HfZrGe<sub>2</sub>O<sub>8</sub> in I-4, tetragonal; HSE06@PBE; calculated band gap E<sub>g</sub> 5.8 eV
Hg<sub>3</sub>AsSe<sub>4</sub>I in P6<sub>3</sub>mc, hexagonal, external pressure of 4.5 GPa; HSE06@PBE; calculated band gap E<sub>g</sub> 1.8 eV [lab value: Hg3AsSe4I (P63mc) at ambient pressure: band gap = 2.13 eV (optical absorption)]
Pb<sub>2</sub>CdSeTe<sub>2</sub> in I4mm, tetragonal, +2% biaxial strain parallel to (001); GGA-PBE; calculated band gap E<sub>g</sub> 0.0 eV
SiGe in Imm2, orthorhombic; AM05; calculated band gap E<sub>g</sub> 0.0 eV [lab value: Si0.5Ge0.5 (alloy, amorphous): optical gap = 1.43 eV (film, hydrogenated a-Si,Ge:H, about 50 at.% Ge, magnetron sputtered, Tauc plot)]
zinc-blende ZnS in F-43m; PBE0; calculated band gap E<sub>g</sub> 4.2 eV [lab value: band gap = 3.6 eV (β, 0 K)]
Ba3BPO3 in P63/mmc; HSE06@PBE; calculated band gap E<sub>g</sub> 2.2 eV
SnGe in I-4m2, tetragonal, +1% biaxial strain parallel to (110); r²SCAN; calculated band gap E<sub>g</sub> 0.0 eV
LiMg<sub>7</sub> in P-6m2, hexagonal, +1% equibiaxial strain in (0001), other strain components zero; GGA-PBEsol; calculated band gap E<sub>g</sub> 0.0 eV